Computed values

compound  space group  system  experiment  theory  result
Pu2Al3Ge3  Pmmm  -  -  r²SCAN+rVV10  compression modulus 85 GPa
zinc-blende beryllium polonide  -  -  density 7.3 g/cm³ (sphalerite)  r²SCAN+rVV10  density 7.22 g/cm³; formation energy with respect to competing phases -111 meV atom⁻¹; atomization energy per atom 3.28 eV/atom
lutetium bismuth magnesium oxide (LuBi16Mg7O48)  #69  (100) face  -  DFT (r2SCAN)  E_surf 1.05 J/m^2
indium telluride (In3Te2)  #164  (0001) face, slab: large  -  RPBE  RPBE-calculated adsorption energy E_ads for OH -0.14 eV
Pd-Ag-Bi compound Pd12AgBi3  #123  (112) face  -  DFT (r2SCAN)  electron work function 4.53 eV
HgBeTe2  I-42d  (102) surface  -  the study of adsorption in HSE06+D4 (starting from r²SCAN's structures)  adsorption energy ΔE_O calculated with HSE06+D4 0.62 eV; adsorption energy ΔE_S calculated with HSE06+D4 0.16 eV; HSE06-D4 adsorption energy of O relative to that of S 0.459 eV
Sr2HoTaO6  Fm-3m  -  -  DFT (r2SCAN)  density 7.11 g/cm³; formation energy with respect to competing phases 62 meV atom⁻¹
spinel magnesium indium sulfide  -  -  -  r²SCAN+rVV10  calculated band gap E_g 2.17 eV
Ca2Sn3O8  C2/m  -  -  DFT (r2SCAN)  density 5.20 g/cm³; formation energy with respect to competing phases 17 meV atom⁻¹; atomization energy per atom 5.16 eV/atom
Eu-In compound Eu3In  #194  -  -  r²SCAN+rVV10  formation enthalpy -0.36 eV/atom
erbium copper aluminum germanide (Er3CuAl3Ge2)  #189  (11-21) face  -  DFT (PBEsol)  E_surf 1.35 J/m^2
CdGaAl3Sb4Se  #160  -  -  r²SCAN+rVV10  formation enthalpy -0.32 eV/atom
CaCuO2  P4/mmm  -  -  r²SCAN+U  shear modulus μ 74 GPa; Young modulus 189 GPa
Ti6GaSi  P-6m2  (0001) surface  -  DFT (r2SCAN)  E_surf 2.11 J/m^2
CoBe16Sn7Ge8As32  P-4  -  -  DFT (r2SCAN)  volume per atom 20.7 Å3/atom
beta-vanadium pentoxide  -  -  V2O5 (Pmmn): volume 12.80 Å³/atom (292 K, diffraction)  r²SCAN+rVV10  volume per atom 11.1 Å3/atom